Calculations on PdPt2PTe (space group P21/m) with LDA (remark: doubtful: it includes the strain energy of another functional's geometry) yield an E_form of -0.23 eV atom⁻¹.

Calculations on Al6C3N2 (space group No. 166) (uniaxial strain ∥ [1-100]: +1%, transverse dimensions constant) with MACE-MPA-0 (machine-learned potential) yield an energy relative to the unstrained structure of 1.184 meV/atom and a uniaxial stress (tension positive) of 3.251 GPa.

With HSEsol+SOC, we obtain for CaLaSe2 (space group No. 123) (ε_biax = +0.75% in the (001) plane) a calculated band gap of 0.00 eV.

With r²SCAN, we obtain for TiSnS2Se2 (space group No. 8) (-1.6% [010] uniaxial strain) an average DOS within approximately ±0.2 eV of the Fermi level of 0.183 states/eV per atom.

Calculations on SnFeH (space group No. 51) with rVV10 yield a total magnetic moment per atom of 0.35 Bohr magnetons per atom.

With SevenNet-0 (machine-learned potential), we obtain for TaRhCoPt (space group Pmmm) an arithmetic mean of the Voigt and Reuss shear moduli of 70.77 GPa, a Young's modulus (Voigt–Reuss–Hill average) of 194.2 GPa, a Poisson's ratio (Voigt–Reuss–Hill average) of 0.372, a longitudinal sound speed in the polycrystalline material of 4.737 km/s, a polycrystalline transverse sound velocity of 2.138 km/s and a θD^el of 294.9 K.

With GW (G₀W₀@HSE06), we obtain for NiGe2F6 (space group No. 12) a calculated band gap of 7.07 eV.

Calculations on Be2SSe (space group I-42d) with PBEsol+D3(BJ) yield an average volume per atom of 15.0 Å3/atom.

With GGA-PBEsol, we obtain for Hf2SiGeO8 (space group No. 119) an E_form of -3.01 eV atom⁻¹.

As measured, NbC (Fm-3m) has a shear modulus of 198 GPa (room-temperature experiment of Brown et al. 1966) and a Young's modulus of 580 GPa. As measured, NbC (fcc, Fm-3m) has a Poisson's ratio of 0.21. Calculations on NbC (niobium carbide) (space group No. 194) with HSE06 yield an average DOS within approximately ±0.4 eV of the Fermi level of 0.317 states/eV per atom, an arithmetic mean of the Voigt and Reuss shear moduli of 158.3 GPa, a Young's modulus (Voigt–Reuss–Hill average) of 409.2 GPa, an energy relative to the rock-salt phase of 18.07 meV/atom, a Poisson's ratio (Voigt–Reuss–Hill average) of 0.293 and a longitudinal sound speed in the polycrystalline material of 8.268 km/s.

Calculations on CsIF (space group No. 139) with r²SCAN yield an effective mass of electrons of 1.07 m_0.

Calculations on Cs2RbTaS2Se2 (space group No. 37) with r²SCAN yield an average volume per atom of 38.0 Å3/atom.